TPSS gives SnGe6Si (P3m1) a near-Fermi-level density of states (DOS, window half-width ≈ 0.4 eV) of 0.072 states/eV per atom.
DFT (PBEsol) predicts that the (010) surface of InGaAl2N4 (Cm) (6.4 Å film) has a mean NN distance of 1.874 angstrom, a slab thickness d between the centres of the outermost atoms of 5.169 angstrom and a shortest interatomic distance of 1.802 angstrom.
HSE06@PBE predicts that a freestanding sheet of Bi2Te2S (R-3m) (2 layers) has a CBM depth below vacuum of 4.37 eV.
DFT (PBEsol) gives SnSi2Ge3 (P3m1) a cell volume per atom of 23.6 Å3/atom.
SevenNet-l3i5 (machine-learned potential) gives K3S2O (P3) a cell volume per atom of 27.0 Å3/atom.
BLYP predicts that the (11-20) face of MgZnO2 (P3m1) (9.9 Å film) has a calculated Eg^dir of 2.143 eV. In the lab, MgZnO2 (alloy, P63mc) shows a band gap of 4.5 eV (film).
r2SCAN+rVV10 predicts that Cs2TiCl3Br3 (R3m) has an effective mass of electrons of 2.47 m0.
PET-OMat-S+D3(BJ) (machine-learned potential) predicts that a neutral N vacancy (next to 1 Ge and 3 Si) in GeSi2N4 (Imma) (28-atom cell, from the pure elements) has an E_f of 3.83 eV.
DFT (PBE) gives a (0001) thin film of Cu2Al3 (about 10 Å thick, with Sn for the outermost Al) (remark: doubtful) a near-Fermi-level density of states (DOS, window half-width ≈ 0.2 eV) of 0.211 states/eV per atom.
vdW-DF-C09 gives a (0001) thin film of Mn3Sn (about 8 Å thick) a work function φ of 4.39 eV.
DFT (PBE) predicts that the (11-20) face of Cd2AsBr (P3m1) (6.7 Å film) has a mean NN distance of 2.628 angstrom, a slab thickness d between the centres of the outermost atoms of 5.139 angstrom and a shortest interatomic distance of 2.547 angstrom.
DFT (PBEsol) gives neutral interstitial Ru in Zr4Ru2N (Fd-3m) (28-atom cell, from the pure elements) an E_f of 4.79 eV.
r2SCAN meta-GGA gives a neutral Te-on-Se antisite (site 2 of 2) in CsRbTeSe4 (Cm) (28-atom cell, from the pure elements) an E_f of 0.20 eV.
DFT-LDA gives a neutral Hf vacancy (site 3 of 3) in Hf3TaNb2N6 (P3m1) (48-atom cell) a near-Fermi-level density of states (DOS, window half-width ≈ 0.4 eV) of 0.234 states/eV per atom.
revPBE+D3 gives MgZnAl4O8 (F-43m) an effective mass of electrons of 0.36 m0.
DFT (PBEsol) gives P-site Se (site 1 of 2) in Mn2P (P-62m) (11.1% Se) a near-Fermi-level density of states (DOS, window half-width ≈ 0.4 eV) of 0.907 states/eV per atom, a spin polarisation of the electronic states near the Fermi level of 26.21 %, a total spin moment per cell of 32.86 Bohr magnetons and a largest on-site spin moment of 2.750 Bohr magnetons.